## cerium cobalt silicide CeCo2Si2 (space group I4/mmm, No. 139)
rev-vdW-DF2 results
density of states within about 0.4 eV of the Fermi level: 1.237 states/eV per atom

## Cu3Ni intermetallic (space group Pm-3m, No. 221)
PBE results
Drude plasma energy (mean over directions): 5.963 eV
resistivity times mean free path, ρλ (mean over directions): 7.955 10⁻¹⁶ Ω m²
energy of mixing from Ni and Cu in the Fm-3m structure: 13.98 meV/atom

## In2GaAsSb2 (space group Imm2, No. 44)
SCAN results
remark: doubtful: it includes the strain energy of another functional's geometry
formation energy: -0.18 eV/atom

## Bi2Te3, S substituting for Te (6-fold site) in a sheet, 1 in 21
optB86b-vdW results
remark: doubtful: it includes the strain energy of another functional's geometry
substitution energy: -0.35 eV

## Nb2AsP (space group P1, No. 1), Hf_Nb center (site 2 of 4), 1 out of 12
AM05 results
remark: doubtful: it includes the strain energy of another functional's geometry
substitution energy: -0.16 eV

## rock-salt NaCl (space group Fm-3m)
PBE results
formation energy: -1.83 eV/atom
measured: formation enthalpy -411 kJ/mol, or -2.13 eV/atom (298 K, thermochemical table)

## K4BePAs (space group R3m, No. 160), (11-20) slab, 14.2-Å-thick slab
RPBE+D3 results
ionization potential: 2.63 eV

## YRe2GeC (space group Cmcm, No. 63)
MACE-MPA-0 (machine-learned potential) results
shear modulus (Hill average): 45.50 GPa
Young's modulus (Hill average): 124.8 GPa
highest zone-centre vibration of the computed cell: 837.2 cm⁻¹
Poisson's ratio (Hill average): 0.372
longitudinal speed of sound in a polycrystal: 4.465 km/s
transverse speed of sound in a polycrystal: 2.017 km/s

## titanium tungsten carbide TiWC (space group P3m1, No. 156)
PBE results
lattice constant a: 3.008 Å
lattice constant c: 4.833 Å
density: 10.68 g/cm³
mean distance to the nearest neighbour: 2.122 Å
shortest distance between two atoms: 2.117 Å

## cubic BAs (space group F-43m), (110) surface, 15.3 Å film
PBE results
electron affinity: 4.78 eV

## SnGeSiN4 (space group Cm, No. 8), Ge_Sn^{0} center, supercell of 28 atoms
HSE06@PBE results
computed widest gap near the Fermi level: 2.227 eV
computed gap between filled and empty levels: 2.227 eV

## NaSbTe2 (space group P3m1, No. 156)
PBEsol results
volume: 38.2 Å³/atom

## titanium chromium carbide TiCrC2 (space group R-3m, No. 166), (11-20) slab, 7.3-Å-thick slab
PBEsol results
remark: doubtful
density of states within about 0.2 eV of the Fermi level: 0.570 states/eV per atom

## TaNbCTe (space group Imm2, No. 44)
vdW-DF-cx results
remark: doubtful: it includes the strain energy of another functional's geometry
formation energy: 0.00 eV/atom

## tungsten vanadium carbide WVC2 (space group Pmm2, No. 25), B_C center (next to 4 V and 2 W), with 25% boron
PBEsol results
density of states within about 0.4 eV of the Fermi level: 0.793 states/eV per atom

## KHInBP2O9 (space group P-1, No. 2)
PBEsol+D3(BJ) results
formation energy: -2.20 eV/atom

## hcp Cu, (0001) slab, 6.4-Å-thick slab
PBE+D3(BJ) results
surface energy: 2.13 J/m2
measured: Cu (Fm-3m): mean surface energy 1.65 J/m²

## TaV intermetallic (space group Cmmm, No. 65), (100) slab, 9.6-Å-thick slab
PBE results
density of states within about 0.2 eV of the Fermi level: 1.107 states/eV per atom

## rock salt CaSe (space group Fm-3m, No. 225), V_Ca^{0} center, 32-atom supercell, Se-rich conditions
PBEsol results
formation energy: 2.59 eV

## β-Ga2O3, (100) slab, 11.9-Å-thick slab
PBE+D4 results
ionization potential: 7.02 eV

## fcc Pd
PBEsol+SOC results
density of states within about 0.2 eV of the Fermi level: 2.070 states/eV per atom
mean Fermi velocity: 2.914 10⁵ m/s

## t-ZrO2, (100) slab, 7.2-Å-thick slab
rigid-ion Morse (force field) results
remark: doubtful
surface energy: 2.43 J/m2
measured: ZrO2 (tetragonal, P42/nmc): mean surface energy 0.9 J/m² (powder, nanostructure, surface enthalpy, nanocrystalline, area from XRD crystallite size, oxide melt solution calorimetry)

## chromium sulfide Cr2S3 (space group R-3, No. 148), B_i^{0} center, supercell of 30 atoms
PBE0 results
computed widest gap near the Fermi level: 0.929 eV
computed gap between filled and empty levels: 0.929 eV
largest spin moment on one atom: 3.138 μB
measured: undoped Cr2S3 (R-3): band gap 0.98 eV (powder, UV-Vis absorption)

## TiGeO4 (space group Cmmm, No. 65), (010) slab, 16.3-Å-thick slab
vdW-DF-cx results
computed band gap: 1.08 eV